Calculated properties

compound; symmetry; case; experiment; functional; remark; result
Co3PtSi4; R3; -; -; PET-OMat-S (machine-learned potential); -; "Hill shear modulus 75.09 GPa; E_VRH 200.9 GPa; elastic stiffness constant C11 306.3 GPa; elastic stiffness constant C12 154.4 GPa; elastic stiffness constant C13 146.4 GPa; elastic stiffness constant C33 348.2 GPa"
BaHfO2S; P4/mmm; at 3 GPa; -; SevenNet-l3i5 (machine-learned potential); -; "Hill shear modulus 72.01 GPa; E_VRH 179.6 GPa; elastic stiffness constant C11 297.6 GPa; elastic stiffness constant C12 117.8 GPa; elastic stiffness constant C13 37.96 GPa; elastic stiffness constant C33 160.7 GPa"
Cd3ZnTe4; P3m1; -; -; Stillinger-Weber (force field); -; "Hill shear modulus 20.03 GPa; E_VRH 52.43 GPa; elastic stiffness constant C11 77.25 GPa; elastic stiffness constant C12 33.91 GPa; elastic stiffness constant C13 29.01 GPa; elastic stiffness constant C33 73.61 GPa"
cubic Zn3O4; #227; -; -; SevenNet-0 (machine-learned potential); -; "Hill shear modulus 29.35 GPa; E_VRH 82.56 GPa; elastic stiffness constant C11 175.5 GPa; elastic stiffness constant C12 133.4 GPa; elastic stiffness constant C44 36.63 GPa; Hill-averaged Poisson ratio 0.407"
MgHfO3; R32; -; -; MACE-MPA-0+D3(BJ) (machine-learned potential); -; "Hill shear modulus 77.85 GPa; E_VRH 200.5 GPa; elastic stiffness constant C11 269.3 GPa; elastic stiffness constant C12 115.5 GPa; elastic stiffness constant C13 98.63 GPa; elastic stiffness constant C33 254.8 GPa"
HfWCN; R3m; -; -; MACE-MPA-0 (machine-learned potential); -; "Hill shear modulus 115.1 GPa; E_VRH 303.8 GPa; elastic stiffness constant C11 435.0 GPa; elastic stiffness constant C12 221.9 GPa; elastic stiffness constant C13 206.4 GPa; elastic stiffness constant C33 388.4 GPa"
orthorhombic IrPdGeSi; #31; -; -; PET-OMat-S (machine-learned potential); -; "Hill shear modulus 75.16 GPa; E_VRH 196.1 GPa"
cubic GaN; -; -; "C11 = 285 GPa (4.7 K, picosecond acoustics); GaN (F-43m): Young's modulus = 293 GPa (film, Berkovich nanoindentation), C12 = 149 GPa (film, 515 nm, 295 K, surface Brillouin scattering), C44 = 157.7 GPa (film, 515 nm, 295 K, surface Brillouin scattering); GaN (P63mc): Poisson's ratio = 0.23 (biaxial strain, survey of literature data, x-ray lattice strain); GaN (hexagonal, P63mc): shear modulus = 121 GPa (Voigt average of measured single-crystal stiffnesses)"; PET-OMat-S+D3(BJ) (machine-learned potential); -; "Hill shear modulus 107.4 GPa; E_VRH 267.4 GPa; elastic stiffness constant C11 261.4 GPa; elastic stiffness constant C12 131.2 GPa; elastic stiffness constant C44 150.2 GPa; Hill-averaged Poisson ratio 0.245"
TaMoC2; P4/mmm; on the lattice of ZrTaC2; -; SevenNet-0 (machine-learned potential); -; "Hill shear modulus 36.13 GPa; E_VRH 102.2 GPa; elastic stiffness constant C11 260.0 GPa; elastic stiffness constant C12 191.2 GPa; elastic stiffness constant C13 167.4 GPa; elastic stiffness constant C33 229.1 GPa"
rhombohedral ZrSSe; #160; with the lattice vectors of SnSSe; -; PBE; doubtful: differences from other cells or methods may come from unequal k-meshes, smearings or other settings; "Hill shear modulus 22.90 GPa; E_VRH 55.43 GPa; elastic stiffness constant C11 66.79 GPa; elastic stiffness constant C12 16.91 GPa; elastic stiffness constant C13 12.65 GPa; elastic stiffness constant C33 69.05 GPa"
Mg3Cu3Bi4; P-43m; -; -; PET-OMAD-S (machine-learned potential); -; "Hill shear modulus 3.58 GPa; E_VRH 10.48 GPa; elastic stiffness constant C11 49.17 GPa; elastic stiffness constant C12 44.96 GPa; elastic stiffness constant C44 5.12 GPa"
orthorhombic TaMoB4; #47; -; -; MACE-MPA-0 (machine-learned potential); -; "Hill shear modulus 189.9 GPa; E_VRH 461.9 GPa"
AlGaMgSe4; R3m; -; -; MACE-MPA-0 (machine-learned potential); -; "Hill shear modulus 15.94 GPa; E_VRH 42.05 GPa; elastic stiffness constant C11 68.22 GPa; elastic stiffness constant C12 31.27 GPa; elastic stiffness constant C13 19.41 GPa; elastic stiffness constant C33 72.15 GPa"
trigonal InGa2P3; #156; with the lattice vectors of InGa2As3; -; PBE; -; "Hill shear modulus 34.71 GPa; E_VRH 77.74 GPa; elastic stiffness constant C11 82.29 GPa; elastic stiffness constant C12 13.13 GPa; elastic stiffness constant C13 6.16 GPa; elastic stiffness constant C33 91.17 GPa"
LiBr; F-43m; -; "LiBr (Fm-3m): Poisson's ratio = 0.267 (single crystal, 300 K), longitudinal speed of sound = 3.62 km/s (298 K); LiBr (NaCl structure, Fm-3m): shear modulus = 15.02 GPa (polycrystal, 298 K, Voigt-Reuss-Hill average of single-crystal constants, from single-crystal elastic constants), Young's modulus = 37.67 GPa (polycrystal, 298 K, Voigt-Reuss-Hill average of single-crystal constants, from single-crystal elastic constants)"; r2SCAN; -; "Hill shear modulus 7.03 GPa; E_VRH 18.96 GPa; energy difference ΔE vs. the rock salt (B1) structure 2.29 meV/atom; Hill-averaged Poisson ratio 0.348; isotropic aggregate V_P 3.253 km/s"
Th5Sn3; P63/mcm; -; -; SevenNet-l3i5 (machine-learned potential); -; "Hill shear modulus 17.86 GPa; E_VRH 49.12 GPa; elastic stiffness constant C11 100.6 GPa; elastic stiffness constant C12 62.83 GPa; elastic stiffness constant C13 43.63 GPa; elastic stiffness constant C33 94.46 GPa"